First-principles data

At the HSE06 level, L21 Fe2MnSi (+2.4% shear deformation between [110] and [001]) (remark: doubtful: the cells may be in different spin or electronic states, so their differences needn't come from the stated change; without LO-TO splitting) shows a highest zone-center phonon frequency of 318 cm-1.

According to PBEsol, Sc3InN4 in Pmmm (+2.4% biaxial strain in the (010) plane, other dimensions held) (remark: without LO-TO splitting) has a highest zone-center phonon frequency of 549 cm-1.

At the PBEsol level, SrO2 in C2/c, #15 (remark: without LO-TO splitting) shows a highest zone-center phonon frequency of 889 cm-1. In experiments on SrO2 (I4/mmm), the highest zone-centre phonon is 865 cm⁻¹ (powder, Raman).

According to r²SCAN, In2ZnS2Se2 in P1, #1 (external pressure of 8 GPa) (remark: without LO-TO splitting) has a highest zone-center phonon frequency of 353 cm-1.

According to r²SCAN, Al7N3Sb4 in R3, #146 (using the Ga7N3Sb4 cell parameters) (remark: without LO-TO splitting) has a highest zone-center phonon frequency of 531 cm-1.

According to r²SCAN, In5AlSb6 in P3m1 (remark: without LO-TO splitting) has a highest zone-center phonon frequency of 309 cm-1.

At the PBEsol level, Ga2Te5 in I4/m (remark: without LO-TO splitting) shows a highest zone-center phonon frequency of 227 cm-1.

At the PBEsol level, K4H2ClBr in P2/m, #10 (+3% equibiaxial strain in (001), other strain components zero) (remark: without LO-TO splitting) shows a highest zone-center phonon frequency of 556 cm-1.

According to MACE-MPA-0 (machine-learned potential), SrGeAs2O8 in C2/m (remark: without LO-TO splitting) has a highest zone-center phonon frequency of 886 cm-1.

According to rev-vdW-DF2, Sn2HfO6 in P-31m, #162 (remark: without LO-TO splitting) has a highest zone-center phonon frequency of 708 cm-1.

At the PET-OMat-S (machine-learned potential) level, InTlThF6 in P-6, #174 (-1.5% (0001) biaxial strain) (remark: without LO-TO splitting) shows a highest zone-center phonon frequency of 432 cm-1.

According to HSE06, Pt5InAl4 in P4/mmm (remark: without LO-TO splitting) has a highest zone-center phonon frequency of 364 cm-1.